## TlY2P3 (space group P-6m2, No. 187)
GGA-PBEsol results
average volume per atom: 22.6 Å³/atom

## In7AlP2As6 (space group Pm), at 4 GPa
PET-OMat-S (machine-learned potential) results
average volume per atom: 26.2 Å³/atom

## WHfN2 (space group P-6, No. 174), +1.5% biaxial strain in the (0001) plane
GGA-PBEsol results
average volume per atom: 11.6 Å³/atom

## Al3P2As (space group I-4m2)
GFN1-xTB (tight binding) results
average volume per atom: 21.5 Å³/atom

## GaAl2N2As (space group P3m1)
GGA-PBEsol results
average volume per atom: 13.7 Å³/atom

## HTlO2 (space group Pa-3, No. 205)
LAK results
average volume per atom: 10.9 Å³/atom

## HgPbS2 (space group R-3m, No. 166)
DFT-LDA results
average volume per atom: 22.3 Å³/atom

## Sc3B5As8 (space group Pm, No. 6)
PET-MAD-S 1.6 (machine-learned potential) results
average volume per atom: 17.6 Å³/atom

## ZrSrO3 (space group P4mm, No. 99)
rigid-ion Morse (force field) results
remark: doubtful
average volume per atom: 14.4 Å³/atom
observed: ZrSrO3 (Pnma): volume 13.79 Å³/atom (diffraction)

## LaBaAgTeO6 (space group F-43m, No. 216)
GGA-PBEsol results
average volume per atom: 14.4 Å³/atom

## Zr2Ag (space group I4/mmm, No. 139)
RPBE results
average volume per atom: 22.1 Å³/atom
observed: volume 21.08 Å³/atom (diffraction)

## Ge3Si7 (space group Cm, No. 8)
GGA-PBE results
average volume per atom: 21.4 Å³/atom